crystal; space group; system; functional; remark; result; experimental value
YCl3; P63/m; at 3 GPa; r²SCAN; -; average volume per atom 22.4 Å3/atom; YCl3 (C2/m) at ambient pressure: volume = 31.05 Å³/atom (diffraction)
TaPb2ScO6; Amm2; -1% biaxial strain in the (001) plane; r²SCAN; -; average volume per atom 13.7 Å3/atom; -
Al2YLaO6; I-42m; -; r²SCAN; -; calculated direct band gap 4.225 eV; -
ordered CdS0.75Te0.25; P3m1; -1.2% biaxial strain in the (0001) plane; PBEsol; -; calculated bandgap 0.00 eV; -
ordered W0.5Mo0.5Se2; -; two-dimensional crystal, +1.5% biaxial strain in its plane; HSE06@PBE; -; electron affinity (EA) 3.39 eV; -
PdCoFe; P3m1; -; SevenNet-0 (machine-learned potential); doubtful: it relaxed to a cell whose proportions differ from the given one's by over 8%; average volume per atom 12.7 Å3/atom; -
ordered HfS0.25Se1.5Te0.25; Pm; +2.4% biaxial strain in the (001) plane; PBE+D3(BJ); -; "maximum distance from S to its first-shell neighbors 2.562 angstrom; out-of-plane strain normal to (001) -1.122 %"; -
NiFe; R-3m; -; LDA (VWN); doubtful: it includes the strain energy of another functional's geometry; total energy with respect to the CsCl structure type -114.7 meV/atom; -
tetragonal HfSrO3; I4/mcm; -; PBE; -; formation enthalpy -3.32 eV per atom; HfSrO3 (monoclinic): formation enthalpy = -1827 kJ/mol, or -3.787 eV/atom
Sn2SSe; R-3m; R-3m order with 50% unlike pairs; PBEsol; -; E_rel (reference: R-3m ordering, 12% unlike pairs) 0.045 meV/atom; -
TaZrGe2; Pmm2; at 5 GPa; PBE; -; electronic density of states near the Fermi level (within about 0.2 eV) 0.460 states/eV per atom; -
PbI2; -; two-dimensional crystal, -1% biaxial strain in its plane; PBE0@PBE; -; calculated direct band gap 4.312 eV; -
matlockite-type SrFBr; P4/nmm; -; r²SCAN; -; average volume per atom 22.0 Å3/atom; -
ordered Sn0.25Si0.25Ge0.5O2; P2/m; +3.38% shear strain between [001] and [010]; r2SCAN+D3(BJ); doubtful: the differences between the cells may be largely numerical noise or rounding; orientationally averaged effective hole mass (harmonic average) 1.435 m_e; -
orthorhombic CrB; -; +2% uniaxial strain along [010]; r²SCAN; -; "maximum distance from B to its first-shell neighbors 1.772 angstrom; mean strain normal to the load axis -0.437 %"; -
AlGa2In3As6; P3m1; -; PET-OMat-S+D3(BJ) (machine-learned potential); without LO-TO splitting; highest-frequency Γ mode without LO–TO splitting 353 cm⁻¹; -
PbSn2SeTe2; P21/m; -; PET-OMat-S (machine-learned potential); without LO-TO splitting; highest-frequency Γ mode without LO–TO splitting 137 cm⁻¹; -
ZrO2; P42/nmc; -; PBEsol; -; "calculated density 6.145 g/cm^3; nearest-neighbor distance averaged over all atoms 2.077 angstrom; lattice parameter along the a axis 3.587 angstrom; lattice constant c 5.176 angstrom; average distance from the Zr site to its 4 nearest neighbors 2.077 angstrom"; density = 5.94 g/cm³ (tetragonal), a = 5.11 Å (tetragonal, face-centred fluorite-type cell)
ordered KNaSi0.25Ge0.75As2; C2; -; PBE; -; orientationally averaged effective hole mass (harmonic average) 1.355 m_e; -
Rh2Y; Fd-3m; -; PBEsol; -; electronic density of states near the Fermi level (within about 0.2 eV) 0.556 states/eV per atom; -
ordered W0.75Mo0.25O3; P4; +1% uniaxial strain along [001]; PBEsol; -; calculated bandgap 0.71 eV; -
ordered Zr0.5Ti0.5O2; I-4m2; +2% biaxial strain in the (001) plane, other dimensions held; PBEsol; -; "lowest ω_opt(Γ) (< 0 if imaginary) -222.7 cm⁻¹; ⟨ε_∞⟩ 5.660"; -
IrAg2CuAl2; P-4m2; at 4 GPa; PBEsol; -; electronic density of states near the Fermi level (within about 0.2 eV) 0.334 states/eV per atom; -
ordered W0.75Mo0.25S0.5Se1.5; P3m1; +0.8% biaxial strain in the (0001) plane; LDA; -; orientationally averaged effective hole mass (harmonic average) 0.929 m_e; -